Simulation summary

Q: What does vdW-DF-C09 give for cubic ZrBaO3 [Pm-3m, cubic] (-1% biaxial strain parallel to (110))?
A: The effective mass of electrons is 0.47 m_0.

Q: What does r2SCAN give for FeSi-type CrSi (+3% (110) biaxial strain, out-of-plane dimension fixed)?
A: The mean distance to the closest neighbouring atom is 2.321 Å, the min. Cr–1NN distance is 2.308 Å and the maximum first-shell Cr–neighbour separation r_max is 2.887 Å.

Q: What does PBEsol+DMFT give for Ti2FeTe4 [C2/m, monoclinic] (lattice fixed to that of FeCr2Te4)?
A: The highest long-lived on-site d-electron moment in the paramagnetic (PM) phase is 0.957 μ_B, the maximum instantaneous local moment of a d shell is 1.869 μ_B and the quasiparticle mass enhancement is 1.779.

Q: What does r2SCAN+rVV10 give for GeH2Br2 [C2/m, monoclinic] (remark: doubtful)?
A: The c-axis length is 8.927 Å.

Q: What does MACE-MPA-0 (machine-learned potential) give for ScPt2Ga [P4/mmm]?
A: The lowest optical phonon frequency at Γ (imaginary shown as negative) is 74.11 cm⁻¹.

Task: estimate the r2SCANh result for TaLiO3 [R-3c, rhombohedral].
Answer: calculated bandgap energy 4.6 eV
Measurements on TaLiO3 (R3c) find a band gap of 4.7 eV.

Task: estimate the r2SCAN result for PdCo2FeN [P4/mmm, tetragonal].
Answer: total magnetic moment per atom 1.3 μB per atom

Task: estimate the PBEsol result for GaKBr6 [P1, triclinic].
Answer: volume 37 Å³/atom

Task: estimate the LDA+SOC result for CoAu2MgC [P4/mmm, tetragonal] (lattice fixed to that of MgRh2CoC).
Answer: density of states within about 0.2 eV of the Fermi energy 0.662 states/eV per atom, largest single-site spin moment (m_max) 0.568 μ_B and magnitude of the largest atomic orbital magnetic moment 0.035 μ_B

Task: estimate the MACE-MPA-0 (machine-learned potential) result for CdCu2GeS4 [Ama2, orthorhombic] (remark: without LO-TO splitting).
Answer: top zone-centre optical mode 323 cm⁻¹
Experiment gives CdCu2GeS4 (Pmn21) a highest zone-centre phonon of 388 cm⁻¹ (powder, 295 K, micro-Raman).

Task: estimate the LDA result for AlBNP [C2/m, monoclinic] (under 15 GPa pressure).
Answer: volume 11 Å³/atom

Task: estimate the r2SCAN result for AuZr4 [C2/m, monoclinic].
Answer: ΔH_f -0.2 eV/atom

Q: What does r2SCAN+D3(BJ) give for Mg3SiS2F6 [P-3m1, trigonal]?
A: The hole effective mass (harmonic mean over directions) is 0.994 m_0.

Q: What does r2SCAN+rVV10 give for Sn3MoS6Se2 [Pm, monoclinic] (remark: doubtful: it includes the strain energy of another functional's geometry)?
A: The ΔH_f is -0.5 eV/atom.

Task: estimate the r2SCAN+D3(BJ) result for W2Ta2S7Te [P3m1, trigonal].
Answer: ΔH_f -1.0 eV/atom

Q: What does r2SCAN give for Pd3Pt3Al8 [P2/m]?
A: The mass density is 8.149 g/cm^3, the mean distance to the closest neighbouring atom is 2.498 Å, the lattice constant a is 5.959 Å, the b-axis length is 4.043 Å, the c-axis length is 9.799 Å and the cell angle beta (conventional cell) is 104.8 °.

Task: estimate the PET-MAD-S 1.6 (machine-learned potential) result for InScY6N8 [P2/m, monoclinic].
Answer: volume 14 Å³/atom

Task: estimate the GW (G0W0@HSE06) result for C6H8Al2O4 [P-1] (+2% uniaxial strain along [001]).
Answer: calculated direct band gap 5.921 eV

Q: What does PBEsol give for ordered In0.75Al0.25P [R-3m, rhombohedral] (uniaxial [0001] strain of +3%)?
A: The volume is 19 Å³/atom.

Task: estimate the TM result for MgNaAsO4 [I-4, tetragonal].
Answer: ΔH_f -2.0 eV/atom

Q: What does r2SCAN give for C14H12F12I2N2 [P-1, triclinic] (under 4 GPa pressure) (remark: doubtful)?
A: The effective mass of electrons is 6.65 m_0.

Q: What does PBEsol give for Mg3Y3RhCuZn [P-62c] (+3.38% shear strain between [1-100] and [11-20])?
A: The density of states within about 0.4 eV of the Fermi energy is 0.716 states/eV per atom, the energy relative to the unstrained structure is 1.810 meV per atom and the shear stress σ_s is 0.850 GPa.

Q: What does r2SCAN+D3(BJ) give for Pt2ZrS4Te2 [C2/m, monoclinic]?
A: The ⟨d⟩ from the Zr site to its 2 NNs is 2.568 Å.

Q: What does r2SCAN give for Al4Co5 [I4/mmm, tetragonal] (-1.5% biaxial strain parallel to (001))?
A: The density of states within about 0.2 eV of the Fermi energy is 0.703 states/eV per atom, the spin polarisation near the Fermi level is -38.45 % and the largest single-site spin moment (m_max) is 1.263 μ_B.

Q: What does DSH give for NbZnAgO4 [I-4, tetragonal] (+1.5% biaxial strain parallel to (001))?
A: The calculated direct band gap is 6.024 eV.

Q: What does r2SCAN give for CoLaH5 [Immm, orthorhombic] (under 4 GPa pressure)?
A: The maximum first-shell H–neighbour separation r_max is 1.880 Å and the volumetric change is -4.290 %.

Q: What does PBEsol give for SnCa6SiO2 [P4/mmm, tetragonal]?
A: The B_0 is 63 GPa.

Task: estimate the N12 result for C8H7SbO2 [P21, monoclinic] (remark: doubtful: it includes the strain energy of another functional's geometry).
Answer: ΔH_f -0.1 eV/atom

Q: What does PBEsol give for CaSrAsN [Cmcm, orthorhombic]?
A: The volume is 21 Å³/atom.

Task: estimate the HSE06 result for BiCuCa [P63mc, hexagonal] (remark: doubtful: it includes the strain energy of another functional's geometry).
Answer: ΔH_f -0.6 eV/atom

Task: estimate the HSE06 result for ordered GeSe0.5Te0.5 [Cm, monoclinic] (-1.5% biaxial strain parallel to (001)).
Answer: volume 25 Å³/atom

Q: What does r2SCAN give for ordered Ge0.125Si0.875 [Cm, monoclinic]?
A: The hole effective mass (harmonic mean over directions) is 0.206 m_0.